Computed values

According to DFT-PBE, In2PtBi2 (space group C2/c, No. 15) (+1.2% biaxial strain in the (001) plane) has an E(ε) − E(0) of 2.019 meV per atom and an average in-plane stress (tensile positive) of 0.995 GPa. At the DFT-PBE level, NaYbSe2 (space group R-3m, No. 166) (-2% uniaxial strain along [1-100]) shows a cell parameter a of 4.022 angstrom, a unit-cell edge length c of 21.10 angstrom, a ρ of 5.893 g/cc, a ⟨dNN⟩ of 2.864 angstrom, a distance from ytterbium to the closest atom in its first coordination shell of 2.815 angstrom and a first-shell Yb bond distance (max.) of 2.835 angstrom. In the lab, unstrained NaYbSe2 (phase I, rhombohedral, hexagonal axes, R-3m) shows a = 4.054, c = 20.746 Å (powder, synchrotron XRD). At the GW (G₀W₀@PBEsol) level, Na2YAuCl6 (space group Fm-3m, No. 225) shows a calculated band gap Eg of 3.64 eV. At the PBE+D3(BJ) level, a 2D sheet of ordered In0.5Ga0.5S0.5Se0.5 (+3% biaxial strain in its plane) shows an E(ε) − E(0) of 12.64 meV per atom and a mean in-plane 2D stress (positive = tensile) of 2.095 N/m. At the DFT-PBEsol level, ordered MnS0.5Te0.5 (space group R-3m, No. 166) (+1.2% uniaxial strain along [0001]) (remark: doubtful) shows an average DOS within approximately ±0.2 eV of the Fermi level of 0.270 states/eV per atom. At the DFT-PBEsol level, ordered Al0.5InGa0.5Se3 (space group R3, No. 146) (remark: doubtful) shows an average DOS within approximately ±0.2 eV of the Fermi level of 0.014 states/eV per atom. According to DFT-PBE, Ba2SrHf3O9 (space group P4/mmm, No. 123) has a ρ of 7.894 g/cc, a ⟨dNN⟩ of 2.255 angstrom, a cell parameter a of 4.180 angstrom, a unit-cell edge length c of 12.54 angstrom and an average distance from the Hf site to its 5 nearest neighbors of 2.086 angstrom. At the DFT-r2SCAN level, chalcopyrite AgGaSe2 (space group I-42d, No. 122) shows an incompressibility of 58 GPa. Measurements on AgGaSe2 (I-42d) find a bulk modulus of 59.8 GPa (chalcopyrite). At the DFT-HSE06 level, GeSi2O6 (space group C222, No. 21) shows a calculated minimum vertical band gap of 6.593 eV. At the DFT-PBEsol level, Na3PAs2Cl2 (space group Fmm2, No. 42) shows a ρ of 2.827 g/cc, a ⟨dNN⟩ of 2.520 angstrom, a cell parameter a of 9.179 angstrom, a b lattice parameter of 12.93 angstrom, a unit-cell edge length c of 6.348 angstrom and an average distance from the Cl site to its 5 nearest neighbors of 2.816 angstrom. At the DFT-PBEsol level, Pb5S2Se2Te (space group I-4m2) (remark: doubtful: the cell's symmetry or starting geometry may have kept it from a lower structure) shows a hole conductivity effective mass (directional harmonic mean) of 0.502 mₑ. At the HSE06@PBE level, wurtzite GaN (-1% uniaxial strain along [0001]) shows a calculated minimum vertical band gap of 3.253 eV. In the lab, unstrained GaN (P63mc) shows a band gap of 3.39 eV (300 K). At the mBJ level, β-cristobalite SiO2 (space group Fd-3m, No. 227) shows a calculated minimum vertical band gap of 8.979 eV. Experiment gives SiO2 (P42/mnm) an optical gap of 8.75 eV (single crystal, 290 K, optical absorption threshold). According to DFT-PBE, KLaTi2O6 (space group Amm2, No. 38) (-2% uniaxial strain along [001]) has a calculated band gap Eg of 1.91 eV. According to DFT-PBE, ordered Sc1.5Ga0.5YN3 (space group R3, No. 146) has a ρ of 4.435 g/cc, a ⟨dNN⟩ of 2.096 angstrom, a cell parameter a of 6.455 angstrom, a unit-cell edge length c of 14.52 angstrom and an average distance from the Y site to its 4 nearest neighbors of 2.274 angstrom. At the PBE+U level, TiSiO4 (space group I-4, No. 82) shows a volume of 19.4 A^3/atom. At the MACE-MPA-0 (machine-learned potential) level, NiSc (space group Pm-3m, No. 221) (+3% biaxial strain in the (001) plane) shows an E(ε) − E(0) of 17.65 meV per atom and an average in-plane stress (tensile positive) of 5.726 GPa. According to RPBE, HfWO5 (space group Pmn21, No. 31) (-1% biaxial strain in the (010) plane) has a hole conductivity effective mass (directional harmonic mean) of 1.557 mₑ. At the DFT (LDA) level, GaAlN2 (space group R3m) shows a calculated band gap Eg of 2.89 eV. At the PBE+D3(BJ) level, ordered W0.25Mo0.75S2 (space group Pmm2, No. 25) shows a formation energy from the elements of -0.99 eV per atom. At the PBE+U level, TlInVO4 (space group P-3m1) shows a formation energy from the elements of -1.70 eV per atom. According to DFT (LDA), Ge2Si (space group Fm-3m, No. 225) (on the lattice of Pt2Si) has an average DOS within approximately ±0.2 eV of the Fermi level of 0.412 states/eV per atom and a mean Fermi speed of 14.23 10⁵ m/s. According to DFT-PBE, LaAl3O6 (space group R3, No. 146) has an elastic stiffness coefficient c33 of 331.8 GPa, an elastic stiffness coefficient c44 of 75.41 GPa, a Poisson's ratio (Voigt–Reuss–Hill average) of 0.273, a longitudinal wave velocity of the polycrystalline aggregate of 7.796 km s⁻¹, a vt (polycrystal) of 4.358 km s⁻¹ and a Debye characteristic temperature from elastic data of 663.2 K. At the DFT-PBEsol level, PbZnO2 (space group P4/nmm, No. 129) (+3% biaxial strain in the (001) plane, other dimensions held) (remark: doubtful: the gap is so narrow that the bands may be inverted) shows a me* of 0.24 mₑ. According to PET-OMat-S (machine-learned potential), In2GaAlN4 (space group Cm) has a formation energy from the elements of -0.41 eV per atom. According to CHGNet 0.3.0 (machine-learned potential), ZrSi2O6 (space group C222, No. 21) (+3% biaxial strain in the (001) plane) has a volume of 17.9 A^3/atom. According to DFT-PBE, Ga3AlAs3Bi (space group Pm) (remark: doubtful: it includes the strain energy of another functional's geometry) has a formation energy from the elements of -0.22 eV per atom. According to DFT-r2SCAN, anatase HfO2 (space group I41/amd) (remark: doubtful) has a hole conductivity effective mass (directional harmonic mean) of 1.097 mₑ. According to DFT-PBEsol, CoPtNi2 (space group P2/m) has a magnetic moment of 0.83 μB/atom. At the DFT-PBE level, high-temperature clinoenstatite (MgSiO3) (-1% biaxial strain in the (010) plane) shows a me* of 0.41 mₑ. At the SevenNet-l3i5 (machine-learned potential) level, InSbSeTe2 (space group Imm2, No. 44) (-1.2% biaxial strain in the (001) plane) shows an E(ε) − E(0) of 1.596 meV per atom and an average in-plane stress (tensile positive) of -0.714 GPa. According to PET-OMat-S (machine-learned potential), Li2HfWO6 (space group R3) has an incompressibility of 130 GPa.